{"compound": "Sc2Al", "space_group": "P6_3/mmc, No. 194", "method": "vdW-DF3-opt2", "spin moment per Sc atom [μ_B]": 0.00}
{"compound": "MgCu2-type ScNi2", "method": "revPBE+D3", "spin moment per Sc atom [μ_B]": 0.00, "spin moment per Ni atom [μ_B]": 0.00}
{"compound": "C14 ScFe2", "space_group": "P63/mmc", "method": "DFT-PBEsol", "spin moment per Sc atom [μ_B]": 0.29, "spin moment per Fe atom [μ_B]": 1.48}
{"compound": "Sc2Co", "space_group": "I4/mcm, No. 140", "method": "r2SCAN+rVV10", "spin moment per Sc atom [μ_B]": 0.00, "spin moment per Co atom [μ_B]": 0.83}
{"compound": "hexagonal Sc3In", "experiment": "ordered moment = 0.066 μB (for Sc, magnetisation)", "method": "AM05", "spin moment per Sc atom [μ_B]": 0.26}
{"compound": "hcp scandium", "space_group": "P6_3/mmc, No. 194", "method": "LAK", "spin moment per Sc atom [μ_B]": 0.44}